| Compound | Symmetry | Case | Theory | Remark | Result | expt. |
|---|---|---|---|---|---|---|
| 1T-HfTe₂ | - | substitutional strontium on the hafnium site, on 1 of 9 sublattice sites | vdW-DF-C09 | - | density of states within about 0.4 eV of the Fermi level 0.294 states/eV per atom | - |
| monoclinic NaAgV₂O₄F₄ | #13 | neutral copper in an interstitial position, 48-atom cell, chemical potentials of the pure elements | N12 | doubtful: it includes the strain energy of another functional's geometry | formation energy 1.36 eV | - |
| tetragonal Be₁₂Ti | - | substitutional scandium on the titanium site, on 1 of 4 sublattice sites | r2SCAN meta-GGA | - | substitution energy 0.40 eV | - |
| triclinic Sc₆SbAs₃S₂ | #2 | neutral nitrogen in an interstitial position, 36 atoms per supercell | HSE06 hybrid DFT | - | density of states within about 0.4 eV of the Fermi level 0.244 states/eV per atom | - |
| Ni3Cu2Ga | Cmmm | (100) surface, 11.0 Å film | r2SCAN meta-GGA | - | mean distance to the nearest neighbour 2.438 Å; distance between the film's outermost nuclei 9.254 Å; shortest distance between two atoms 2.389 Å | - |
| monoclinic NbOBrI₂ | #5 | - | BEEF-vdW | doubtful: it includes the strain energy of another functional's geometry | formation energy -1.36 eV/atom | - |
| tetragonal LaAuZn₂In | #119 | - | SevenNet-l3i5 (machine-learned potential) | - | elastic constant C44 23.58 GPa; Poisson's ratio (Hill average) 0.385; longitudinal speed of sound in a polycrystal 3.259 km/s; transverse speed of sound in a polycrystal 1.407 km/s; elastic Debye temperature 169.5 K | - |
| orthorhombic InS | #58 | substitutional zirconium on the indium site, on 1 of 16 sublattice sites | HSE06 hybrid DFT | doubtful: it relaxed to a cell whose proportions differ from the given one's by over 8% | calculated widest gap near the Fermi level 1.376 eV; calculated gap between filled and empty levels 0.000 eV | undoped InS (orthorhombic, Pnnm): band gap = 2.11 eV (single crystal, 10 K, optical absorption) |
| trigonal Mg₄Pb₈Se₁₁I | #164 | - | TM | - | calculated widest gap near the Fermi level 0.331 eV; calculated gap between filled and empty levels 0.000 eV | - |
| triclinic LaPd₈In₂ | #2 | (010)-oriented surface, t_film = 18.5 Å | r2SCAN meta-GGA | - | mean distance to the nearest neighbour 2.754 Å; distance between the film's outermost nuclei 17.86 Å; shortest distance between two atoms 2.701 Å | - |
| tetragonal MgRuGa | #107 | - | PBEsol+DMFT | - | largest lasting moment of a d shell in the paramagnet 0.059 μB; largest instantaneous moment of a d shell 1.375 μB; mass enhancement of the quasiparticles 1.111 | - |
| RhCo3Pt | - | (11-20) film, about 8 Å thick | BEEF-vdW | - | net magnetic moment 1.24 μB/atom | - |
| tetragonal Zr₃GeO₈ | #121 | substitutional gold on the zirconium site (8-fold site), on 1 of 6 sublattice sites | HSE06 hybrid DFT | doubtful: a hybrid seldom loses a moment, so this one has probably kept a false state from its start | calculated widest gap near the Fermi level 3.224 eV; calculated gap between filled and empty levels 0.000 eV; net spin moment of the cell 0.000 μB; largest spin moment on one atom 0.000 μB | - |
| tetragonal Zr₂Sn | #129 | (100)-oriented surface, t_film = 10.2 Å | WC | - | work function 3.28 eV | - |
| 2H-TaSe₂ | #194 | substitutional arsenic on the tantalum site, on 1 of 8 sublattice sites | rVV10+SOC | - | density of states within about 0.4 eV of the Fermi level 0.584 states/eV per atom | - |
| alpha-BeO | - | substitutional germanium on the beryllium site, on 1 of 36 sublattice sites | AM05 | doubtful: it includes the strain energy of another functional's geometry | substitution energy 7.45 eV | - |
| Ag2CuIn4 | C2/m | - | MACE-MPA-0 (machine-learned potential) | - | volume 22.0 Å³/atom | - |
| TaGa2Al | I4/mmm | (100) surface, 3.8 Å film | r2SCAN meta-GGA | - | mean distance to the nearest neighbour 2.671 Å; distance between the film's outermost nuclei 2.001 Å; shortest distance between two atoms 2.638 Å | - |
| rhombohedral ordered Cd₀.₈Zn₀.₂S₀.₈Se₀.₂ | #160 | (112̄0)-oriented surface, t_film = 4.1 Å | r2SCAN meta-GGA | - | surface energy 0.38 J/m2 | - |
| MgAgAs-type TmAuSn | - | (110)-oriented surface, t_film = 4.7 Å | r2SCAN meta-GGA | - | density of states within about 0.2 eV of the Fermi level 1.410 states/eV per atom; spin polarisation near the Fermi level -63.52 %; largest spin moment on one atom 1.514 μB | - |
| Sc2RhZn | Fm-3m | (110) surface, 11.5 Å film | WC | doubtful: it includes the strain energy of another functional's geometry | surface energy 1.48 J/m2 | - |
| orthorhombic Ni₃V₂O₈ | #64 | - | vdW-DF-cx | - | largest spin moment on one atom 1.491 μB | ordered moment = 2.28 μB (single crystal, for Ni, 0.1 K, single-crystal neutron diffraction) |
| monoclinic PtPdZn₄ | #12 | - | r2SCAN meta-GGA | - | calculated band gap 0.00 eV | - |
| monoclinic Fe₄ZnGa | #12 | (100)-oriented surface, t_film = 14.0 Å | r2SCAN meta-GGA | - | density of states within about 0.2 eV of the Fermi level 0.379 states/eV per atom; spin polarisation near the Fermi level -28.57 %; largest spin moment on one atom 2.986 μB | - |